First-principles data

Formula	Space group	System	Functional	Remark	Result	measured
hexagonal MnNi₅	P6̄2m	(101̄0) surface plane, 7.4 Å film	HSE06	-	density of states within about 0.2 eV of the Fermi level 0.226 states/eV per atom; spin polarisation near the Fermi level 13.46 %; largest spin moment on one atom 3.996 μB	-
orthorhombic IrNiY₂	Amm2	-	PBEsol	-	density of states within about 0.2 eV of the Fermi level 0.669 states/eV per atom; mean Fermi velocity 3.771 10⁵ m/s	-
Ir2Pd3	R-3m	-	r2SCAN	-	density of states within about 0.2 eV of the Fermi level 1.220 states/eV per atom	-
Pd₂SnTi	-	thin film exposing the (100) face, about 8 Å thick ({110} on the underlying tetragonal axes)	r2SCAN	-	density of states within about 0.2 eV of the Fermi level 0.989 states/eV per atom	-
tetragonal AgCu₄	I4/mmm	-	PBEsol	-	density of states within about 0.2 eV of the Fermi level 0.294 states/eV per atom	-
Mn3Sn	P63/mmc	-	PBEsol	-	density of states within about 0.2 eV of the Fermi level 1.062 states/eV per atom; spin polarisation near the Fermi level 25.86 %; largest spin moment on one atom 1.642 μB	ordered moment 3 μB (for Mn, by neutron diffraction)
Cu4Al	I4/m	-	PBEsol	-	density of states within about 0.2 eV of the Fermi level 0.296 states/eV per atom	-
trigonal SZr₂	P3̄m1	(112̄0) surface plane, 10.6 Å film	PBEsol	-	density of states within about 0.2 eV of the Fermi level 0.866 states/eV per atom	-
tetragonal BaPt₂Y	P4/mmm	-	PBEsol	-	density of states within about 0.2 eV of the Fermi level 0.439 states/eV per atom; mean Fermi velocity 5.933 10⁵ m/s; shear modulus (Hill average) 28.53 GPa; Young's modulus (Hill average) 76.19 GPa; elastic constant C11 116.9 GPa; elastic constant C12 57.44 GPa	-
Hf4MnRh3	P4/mmm	(110) surface, 11.4 Å film	HSE06	-	density of states within about 0.2 eV of the Fermi level 0.355 states/eV per atom	-
tetragonal Fe₃NiPt₂	P4/mmm	(101) surface plane, 10.3 Å film	HISS	-	density of states within about 0.2 eV of the Fermi level 0.252 states/eV per atom; spin polarisation near the Fermi level -16.29 %; largest spin moment on one atom 3.504 μB	-
H2CoO2	P-3m1	sheet, 4 layers	rev-vdW-DF2	-	density of states within about 0.2 eV of the Fermi level 0.901 states/eV per atom; spin polarisation near the Fermi level -99.87 %; largest spin moment on one atom 2.611 μB	-
tetragonal GeScSe	P4/nmm	(100) surface plane, 11.0 Å film	rev-vdW-DF2	doubtful	density of states within about 0.2 eV of the Fermi level 0.325 states/eV per atom	-
CsCl-type SmTl	-	-	PBEsol+SOC	-	density of states within about 0.2 eV of the Fermi level 4.949 states/eV per atom; largest spin moment on one atom 5.478 μB; largest orbital moment on one atom, in size 1.874 μB	-
PtSeTe	C2/m	-	mBEEF	-	density of states within about 0.2 eV of the Fermi level 0.349 states/eV per atom	-
MoCu5	P4/mmm	-	rMS-RPBEl	-	density of states within about 0.2 eV of the Fermi level 0.447 states/eV per atom	-
NiAs-type NbS	-	(112̄0) surface plane, 8.1 Å film	PBEsol	-	density of states within about 0.2 eV of the Fermi level 0.807 states/eV per atom	-
trigonal Al₂ScSi₂	P3̄m1	(0001) surface plane, 12.3 Å film	rev-vdW-DF2	doubtful	density of states within about 0.2 eV of the Fermi level 0.456 states/eV per atom	-
tetragonal InIr₂Nb₂	P4/mbm	(101) surface plane, 9.6 Å film	PBEsol	-	density of states within about 0.2 eV of the Fermi level 0.739 states/eV per atom	-
tetragonal CuHfMoTi	P4mm	(110) surface plane, 4.6 Å film	mTASK	-	density of states within about 0.2 eV of the Fermi level 0.887 states/eV per atom	-
trigonal Al₄Fe₃Mn₂	P3̄m1	(101̄0) surface plane, 7.1 Å film	HISS	-	density of states within about 0.2 eV of the Fermi level 0.252 states/eV per atom; spin polarisation near the Fermi level -13.19 %; largest spin moment on one atom 4.172 μB	-
tetragonal BiRuSc₂	P4/mmm	(110) surface plane, 6.9 Å film	r2SCAN	doubtful	density of states within about 0.2 eV of the Fermi level 0.713 states/eV per atom	-
orthorhombic Ge₆Mo₂W	Fmmm	-	v2-sregTM	-	density of states within about 0.2 eV of the Fermi level 0.192 states/eV per atom	-
tetragonal Hf₂Sn	I4/mmm	(001) surface plane, 19.2 Å film	r2SCAN	-	density of states within about 0.2 eV of the Fermi level 0.978 states/eV per atom	-